Mg$_{4}$HgZnO$_{6}$ [C2/m, #12]
functional: r²SCAN+D3(BJ)-ATM
conduction-band effective mass: 0.33 m_e

8H-zinc monosulfide [P6$_{3}$mc, #186], (10$\bar{1}$0) in-plane biaxial strain of -3.6%, no out-of-plane cell relaxation
functional: HISS
remark: without LO-TO splitting
maximum zone-center phonon frequency (no LO-TO splitting): 385 cm^-1
measured: unstrained ZnS (F-43m): highest zone-centre phonon 277.5 cm⁻¹ (16 K, Raman scattering)

Mg2HgO3 [C2/c]
functional: DFT (PBEsol)
frequency of the lowest Γ-point optical mode (negative values denote imaginary frequencies): -63.78 cm^-1

ScRh$_{2}$Si$_{2}$ [Fmmm, #69]
functional: PBEsol+DMFT
long-time d-shell moment in the paramagnet (maximum over sites): 0.048 μB
largest instantaneous d-shell moment m$_{inst}$: 1.164 μB
m*/m$_{band}$: 1.035

CsNa$_{2}$Bi [Pmmn, #59], 6 GPa
functional: PET-OMAD-S (machine-learned potential)
atomic volume: 26.7 Å3/atom

tetragonal ordered In₀.₂₅Ga₀.₂₅Al₀.₅N [No. 121], +1.2% (001) biaxial strain
functional: DFT (PBEsol)
frequency of the lowest Γ-point optical mode (negative values denote imaginary frequencies): 171.5 cm^-1

mercury(II) telluride [P4$_{2}$/mnm, #136]
functional: PBEsol+D3(BJ)
atomic volume: 35.2 Å3/atom
measured: HgTe (F-43m): volume 33.50 Å³/atom (diffraction)

Ag$_{3}$Au$_{5}$ [Amm2, #38]
functional: DFT (PBEsol)
atomic volume: 16.9 Å3/atom

CaInAlCl6 [P312]
functional: r2SCAN meta-GGA
heat of formation: -1.90 eV atom⁻¹

Ca2Rh2Hg [Immm]
functional: HSE06 hybrid DFT
D(E) averaged from about 0.2 eV below to about 0.2 eV above E$_{F}$: 0.411 states/eV per atom

In$_{2}$GaAlSb$_{3}$As [P1, #1], under biaxial strain of -2% in the (001) plane
functional: r2SCAN meta-GGA
frequency of the lowest Γ-point optical mode (negative values denote imaginary frequencies): 50.17 cm^-1

Rh2Cd3In [Fmmm]
functional: MACE-MPA-0 (machine-learned potential)
Voigt–Reuss–Hill shear modulus: 38.84 GPa
Young's modulus (Voigt–Reuss–Hill average): 99.20 GPa
largest normal-mode wavenumber at the simulation cell's Brillouin-zone center: 206.0 cm^-1
mixing enthalpy with respect to I4/mcm RhIn$_{2}$ and I4/mcm RhCd$_{2}$: -27.16 meV per atom
Hill-averaged Poisson ratio: 0.277
v$_{L}$ (polycrystal): 3.885 km/s

α-quartz SiO2 [P3221]
functional: HSE06 hybrid DFT
remark: doubtful: it includes the strain energy of another functional's geometry
heat of formation: -2.97 eV atom⁻¹
measured: formation enthalpy -910.7 kJ/mol (α-quartz, 298 K)

InGa$_{2}$Al$_{3}$As$_{4}$Sb$_{2}$ [Cm, #8]
functional: MACE-MPA-0 (machine-learned potential)
atomic volume: 26.5 Å3/atom

LaRu$_{2}$Ge$_{2}$ [I4/mmm, #139]
functional: optB88-vdW
remark: without LO-TO splitting
maximum zone-center phonon frequency (no LO-TO splitting): 270 cm^-1

RbErTe$_{2}$ [R$\bar{3}$m, #166], with the lattice vectors of KErTe$_{2}$
functional: DFT (PBEsol)
remark: doubtful
D(E) averaged from about 0.2 eV below to about 0.2 eV above E$_{F}$: 1.653 states/eV per atom